Ta2Cr2C3 (C2/m) / DFT (PBEsol) / shear modulus 172 GPa / Young's modulus 426 GPa
V2Ti2AlN3 (P63/mmc) / r2SCAN+rVV10 / shear modulus 156 GPa / Young's modulus 376 GPa
NaCl-type indium arsenide / r2SCAN meta-GGA / shear modulus 33 GPa / Young's modulus 86 GPa [measured: InAs (F-43m): shear modulus = 29.5 GPa (isotropic average of measured elastic constants), Young's modulus = 76 GPa (polycrystal)]
Ta2Zr4C5 (R-3m) / r2SCAN meta-GGA / shear modulus 172 GPa / Young's modulus 416 GPa
Ti6NiN4 (I4/mmm) / r2SCAN meta-GGA / shear modulus 129 GPa / Young's modulus 326 GPa
MnRe3Ta2 (P63/mmc) / r2SCAN meta-GGA / shear modulus 95 GPa / Young's modulus 255 GPa
OsTa8 (R-3) / r2SCAN meta-GGA / shear modulus 72 GPa / Young's modulus 194 GPa
KCaCl3 (Pnma) / r2SCAN+rVV10 / shear modulus 12 GPa / Young's modulus 32 GPa
Ba24VMo7O48 (P1) / r2SCAN meta-GGA / shear modulus 38 GPa / Young's modulus 101 GPa
Cd2HgTe3 (P3m1) / r2SCAN+rVV10 / shear modulus 13 GPa / Young's modulus 37 GPa
Gd3MgO (Pm-3m) / r2SCAN+rVV10 / shear modulus 42 GPa / Young's modulus 104 GPa
Sc16O15 (R-3m) / r2SCAN+rVV10 / shear modulus 102 GPa / Young's modulus 258 GPa
Mg2RhZn3 (R-3m) / r2SCAN meta-GGA / shear modulus 55 GPa / Young's modulus 140 GPa
Ca3ScB3O9 (R-3) / r2SCAN meta-GGA / shear modulus 23 GPa / Young's modulus 60 GPa
Cu2MgLa2 (P4/mbm) / r2SCAN meta-GGA / shear modulus 16 GPa / Young's modulus 44 GPa
YScZn (Pnma) / r2SCAN meta-GGA / shear modulus 39 GPa / Young's modulus 97 GPa
OsGa15Si8Te8 (C2) / r2SCAN+rVV10 / shear modulus 33 GPa / Young's modulus 83 GPa
SnBiSe2Br (C2/m) / r2SCAN+rVV10 / shear modulus 14 GPa / Young's modulus 37 GPa
MnLi2GeO4 (Pmn21) / r2SCAN+U / shear modulus 41 GPa / Young's modulus 106 GPa
MoOsBe (Pnma) / r2SCAN meta-GGA / shear modulus 150 GPa / Young's modulus 382 GPa
Sr16Co7CrNb8O48 (C2/m) / r2SCAN+U / shear modulus 97 GPa / Young's modulus 245 GPa
La4P3S (Cmmm) / r2SCAN+rVV10 / shear modulus 48 GPa / Young's modulus 121 GPa
YPt8P2 (C2/m) / r2SCAN meta-GGA / shear modulus 54 GPa / Young's modulus 148 GPa
Sr3Si2As4 (C2/c) / r2SCAN+rVV10 / shear modulus 33 GPa / Young's modulus 81 GPa